Computed values

With PET-MAD-S 1.6 (machine-learned potential), we obtain for W2MoSi6 [C222] (+0.8% biaxial strain in the (001) plane) an energy relative to the unstrained structure of 2.085 meV/atom and an avg. in-plane stress (+ = tension) of 3.102 GPa.
Calculations on trigonal TiSiC2 [P3m1] with r²SCAN yield a minimum optical phonon frequency ω_min at the Γ point (imaginary modes negative) of 68.59 cm-1, an orientationally averaged electronic relative permittivity εr,∞ of 11.28 and a n_avg (long-wavelength limit, mean over directions) of 3.359.
With PBE0@PBE, we obtain for Cs2Se3 [Cmc21] a computed band-gap energy of 2.2 eV.
Calculations on monoclinic silver(I) carbonate with PBEsol yield a minimum optical phonon frequency ω_min at the Γ point (imaginary modes negative) of 17.29 cm-1.
Calculations on Al5InN6 [P-3m1] with SevenNet-0 (machine-learned potential) yield a cell volume per atom of 9 Å^3/atom.
Calculations on cubic STO (biaxially strained by +1.5% in the (001) plane) with r²SCAN yield a computed Eg (direct) of 2.572 eV. In experiments on unstrained SrTiO3 (cubic perovskite, Pm-3m), the smallest direct gap is 3.75 eV.
Calculations on tetragonal Mg2Zn [I4/mmm] with r²SCAN yield a computed band-gap energy of 0.0 eV.
With PBEsol, we obtain for SiO2 [C2/c] (+1.6% biaxial strain in the (010) plane) a computed band-gap energy of 5.3 eV. In the lab, unstrained SiO2 (phase not stated) shows a band gap of 9.0 eV (indirect).
Calculations on TiNbCo4 [Pmma] (+2.4% biaxial strain in the (010) plane, other dimensions held) with PBE yield a DOS near EF (about ±0.4 eV) of 1.540 states/eV per atom, a near-EF spin polarization of -13.93 % and a maximum spin magnetic moment on a single atom of 0.538 μ_B.
With LDA, we obtain for rutile stannic oxide [P42/mnm] ([001] axis strained by +2%, remaining dimensions unchanged) an energy relative to the unstrained structure of 5.846 meV/atom and a longitudinal stress in uniaxial tension (+) or compression (−) of 7.526 GPa.
Calculations on rhombohedral MgHfBi2 [R-3m] with AM05 yield a DOS near EF (about ±0.2 eV) of 0.370 states/eV per atom and an average electron speed at the Fermi level of 5.559 10⁵ m/s.
With r²SCAN, we obtain for B2 LuAu [Pm-3m] a DOS near EF (about ±0.2 eV) of 0.456 states/eV per atom and an average electron speed at the Fermi level of 7.897 10⁵ m/s.
Calculations on hexagonal GaBNAs [P-6m2] with PET-OMat-S+D3(BJ) (machine-learned potential) yield a minimum optical phonon frequency ω_min at the Γ point (imaginary modes negative) of -159.7 cm-1.
Calculations on Zn4Sb2S [P4/mmm] with LDA (remark: doubtful) yield a DOS near EF (about ±0.2 eV) of 0.279 states/eV per atom.
Calculations on tetragonal Cu2CdSnO4 [P4mm] with r²SCAN+rVV10 (remark: doubtful) yield a net magnetic moment μ of 0.1 μ_B/atom.
Calculations on orthorhombic ordered Hf0.5Ti0.5Ge [Pmma] (under uniaxial strain of -3.6% in the [001] direction) with PBEsol yield a DOS near EF (about ±0.2 eV) of 0.485 states/eV per atom and a longitudinal stress in uniaxial tension (+) or compression (−) of -2.911 GPa.
With LDA, we obtain for hcp magnesium metal [P63/mmc] (under uniaxial strain of +2.25% in the [11-20] direction) a minimum optical phonon frequency ω_min at the Γ point (imaginary modes negative) of 127.9 cm-1.
With LDA, we obtain for monoclinic CuZnO2 [Cm] (pressure: 12 GPa) a DOS near EF (about ±0.2 eV) of 0.688 states/eV per atom.
With PBE, we obtain for rhombohedral Sc (scandium) [R-3m] a cell volume per atom of 25 Å^3/atom. Measurements on Sc (P63/mmc) find a volume of 24.81 Å³/atom (diffraction).
With PBE, we obtain for orthorhombic ordered W0.25Mo0.75O2 [Cmmm] a DOS near EF (about ±0.4 eV) of 0.312 states/eV per atom.
With PBE, we obtain for tetragonal LiBO2 (lithium metaborate) [I-42d] an a of 4.213 angstrom, a c of 6.611 angstrom, a calculated density of 2.816 g/cm3 and a mean nearest-neighbour (NN) spacing of 1.613 angstrom. Experiment gives it a = 4.196, c = 6.511 Å (X-ray diffraction). Experiment gives LiBO2 (phase not stated) a density of 2.18 g/cm³ (298 K, monoclinic).
With HSE06@PBE, we obtain for Si3GeO8 [R-3] (+3% biaxial strain in the (0001) plane, other dimensions held) a computed band-gap energy of 3.5 eV.
Calculations on cubic Li2NiIn [F-43m] (biaxially strained by +2.4% in the (111) plane) with SevenNet-0 (machine-learned potential) yield an energy relative to the unstrained structure of 5.082 meV/atom and an avg. in-plane stress (+ = tension) of 2.188 GPa.
With PBE, we obtain for dolomite-type SrB2SnO6 a static dielectric constant ε0 of 10.
With RPBE, we obtain for tetragonal NbO2 (niobium dioxide) [P42/mnm] (at the lattice parameters of VO2) a DOS near EF (about ±0.2 eV) of 0.535 states/eV per atom.
With MACE-MPA-0+D3(BJ) (machine-learned potential), we obtain for rhombohedral B2AsSb [R3m] (under uniaxial strain of -1% in the [0001] direction) an energy relative to the unstrained structure of 0.950 meV/atom and a longitudinal stress in uniaxial tension (+) or compression (−) of -1.922 GPa.
Calculations on tetragonal Sr2TiRuO6 [I4/m] (biaxially strained by +2.4% in the (001) plane) with PBE yield a lattice strain perpendicular to the (001) planes of -1.551 %.
Calculations on rhombohedral Zr2HfNb2N5 [R3m] with PET-OMAD-S (machine-learned potential) yield an E_form of -1.7 eV/atom.
Calculations on rhombohedral ordered Sn0.125Si0.875C [R3m] with MACE-MPA-0 (machine-learned potential) yield a cell volume per atom of 11 Å^3/atom.
Calculations on orthorhombic ordered Ga0.75Al0.25P [Amm2] (pressure: 1.5 GPa) with rSCAN (remark: doubtful) yield a conduction-band effective mass of 0.51 m_0.
Calculations on cubic Co2Hg3Tl [Fd-3m] with PBE yield an a of 12.34 angstrom.
Calculations on monoclinic Nb2Se3 [P21/m] with PBE yield a cell volume per atom of 21 Å^3/atom. As measured, Nb2Se3 (P21/m) has a volume of 20.02 Å³/atom (diffraction).